MACE-MPA-0 (machine-learned potential) run on TaSiC2 (P63mc, hexagonal) finished: bulk modulus = 165 GPa
SevenNet-l3i5 (machine-learned potential) run on MgInAlO4 (Imma, orthorhombic), neutral missing Mg atom, 28-atom supercell, elemental reference states finished: formation energy = 7.97 eV
r²SCAN run on periclase (MgO), neutral missing O atom, 32-atom host supercell finished: calculated widest gap near the Fermi level = 3.781 eV, calculated gap between filled and empty levels = 3.781 eV; vs experimental value: undoped MgO (magnesia, Fm-3m): band gap = 7.8 eV
GGA-PBEsol run on MgSnN2(11-20) surface (R3m, rhombohedral), slab thickness = 5.1 Å finished: surface energy = 1.50 J/m2
r²SCAN run on normal spinel Mg2SnO4 (Fd-3m) finished: longitudinal speed of sound in a polycrystal = 7.275 km/s, transverse speed of sound in a polycrystal = 3.883 km/s, elastic Debye temperature = 577.2 K; vs experimental value: longitudinal speed of sound = 6.83 km/s (spinel, polycrystal), transverse speed of sound = 3.91 km/s (spinel, polycrystal)
GGA-PBE run on NbW(1 0 0) surface (Cmmm, orthorhombic), slab thickness = 8.0 Å finished: density of states within about 0.2 eV of the Fermi level = 0.981 states/eV per atom
r²SCAN+D3(BJ) run on ordered WSe1.25S0.75 (Cm, monoclinic), neutral S on the W site (site 4 of 4), 24-atom supercell, elemental reference states finished: formation energy = 5.35 eV
GGA-PBEsol run on In2GaAsSb2 (P3m1, trigonal), Si replacing Sb (next to 1 Ga and 3 In), 1 in every 12 substituted finished: lattice constant a = 4.396 Å, lattice constant c = 21.50 Å, mean distance from the doped site to its 4 nearest neighbours = 2.510 Å, change in volume per atom = -1.629 %
RPBE+D3 run on GeSSe (P3m1), sheet, 3 layers (remark: doubtful) finished: work function = 5.38 eV
r²SCAN+rVV10 run on Ba4HgCdSn2 (R-3m), (10-10) surface, 3.5 Å film finished: surface energy = 0.61 J/m2
r²SCAN run on ordered W0.5Mo0.5S2, neutral missing S atom (next to 2 Mo and 1 W) in a sheet, 36-atom host supercell finished: calculated widest gap near the Fermi level = 1.137 eV, calculated gap between filled and empty levels = 1.137 eV
GGA-PBE run on CuGaAsCl (Cc, monoclinic) (remark: doubtful: the gap is so narrow that the bands may be inverted) finished: hole mass (harmonic mean over directions) = 0.264 m_e
GGA-PBEsol run on w-BN (P63mc, hexagonal), Si replacing B, 1 in every 18 substituted (remark: doubtful) finished: substitution energy = 5.71 eV
GGA-PBE run on NbSiAs(1 0 0) surface (P4/nmm, tetragonal), slab thickness = 7.0 Å finished: surface energy = 1.84 J/m2
GGA-PBEsol run on LaHg (P4/mmm, tetragonal), Cd replacing Hg, 6.25% Cd doping, +3% biaxial strain in the (001) plane finished: density of states within about 0.4 eV of the Fermi level = 1.142 states/eV per atom
r²SCAN run on GeSi2C2Sn (P3m1, trigonal), P replacing C (next to 4 Si), 1 in every 8 substituted finished: lattice constant a = 3.591 Å, lattice constant c = 8.739 Å, mean distance from the doped site to its 4 nearest neighbours = 2.382 Å, change in volume per atom = 4.741 %
GGA-PBEsol run on NaAsF6, (001)-cut slab, about 8 Å thick, orientation given in the ordered crystal's axes, with chlorine in place of the outermost fluorine finished: ionization energy = 8.14 eV
PET-MAD-S 1.6 (machine-learned potential) run on Pt2CuAl6(10-10) surface (P-3m1, trigonal), slab thickness = 7.2 Å finished: surface energy = 1.70 J/m2
r²SCAN run on ordered Ge0.125Si0.875 (Pm, monoclinic), Ga replacing Ge, 1 in every 4 substituted finished: lattice constant a = 6.388 Å, lattice constant b = 3.827 Å, lattice constant c = 6.673 Å, mean distance from the doped site to its 4 nearest neighbours = 2.390 Å, change in volume per atom = 0.013 %
r²SCAN run on NbWMoSi6 (Fmm2, orthorhombic), neutral O interstitial, 27-atom host supercell finished: density of states within about 0.4 eV of the Fermi level = 0.228 states/eV per atom
GGA-PBE run on rocksalt TiN, Mn replacing Ti, 1 in every 16 substituted (remark: doubtful: a missing or small moment may come from starting with too little spin, or none) finished: lattice constant a = 4.236 Å, mean distance from the doped site to its 6 nearest neighbours = 2.106 Å, change in volume per atom = -0.895 %
DFT-LDA run on Cd6ZnTe7 (Cm, monoclinic) (remark: doubtful: it includes the strain energy of another functional's geometry) finished: formation energy = -0.33 eV/atom
DFT-LDA run on MgCdZnO3 (Cm, monoclinic), neutral missing Mg atom, +1% biaxial strain in the (11-20) plane, 24-atom supercell finished: net spin moment of the cell = 0.000 μB, largest spin moment on one atom = 0.000 μB
GGA-PBEsol run on body-centered cubic Ta finished: volume = 17.6 Å³/atom; vs experimental value: volume = 18.01 Å³/atom (diffraction)
DFT-LDA run on BP (P63/mmc) finished: volume = 15.4 Å³/atom; vs experimental value: BP (F-43m): volume = 11.68 Å³/atom (diffraction)
GGA-PBE run on La4BiSb3 (Pm-3m, cubic), neutral missing La atom (next to 2 Bi and 4 Sb), 32-atom host supercell finished: calculated gap between filled and empty levels = 0.000 eV
TPSS run on InTe (Pnnm, orthorhombic) (remark: doubtful: it includes the strain energy of another functional's geometry) finished: formation energy = -0.26 eV/atom; vs experimental value: InTe (I4/mcm): formation enthalpy = -17.2 kcal/mol (298 K)
GGA-PBE run on IrNiSi2, (010)-cut slab, about 12 Å thick, orientation given in the ordered crystal's axes, with cobalt in place of the outermost iridium finished: mean distance to the nearest neighbour = 2.299 Å, height between the outermost atoms = 10.38 Å, distance from a replaced site to the nearest atom of the rest of the film = 2.237 Å
DFT-LDA run on MgCd2SeTe2(11-20) surface (P3m1, trigonal), slab thickness = 9.1 Å finished: ionization energy = 5.76 eV
r²SCAN run on ordered TiSi0.5Ge1.5(1 0 0) surface (C2, monoclinic), slab thickness = 4.3 Å finished: density of states within about 0.2 eV of the Fermi level = 0.713 states/eV per atom
r²SCAN+SOC run on orthorhombic W2C(0 0 1) surface, slab thickness = 10.4 Å finished: density of states within about 0.2 eV of the Fermi level = 0.580 states/eV per atom
PBE0@PBE run on Li2GaAlTe4 (I-4), neutral Al-on-Ga antisite, 32-atom cell finished: calculated widest gap near the Fermi level = 3.130 eV, calculated gap between filled and empty levels = 3.130 eV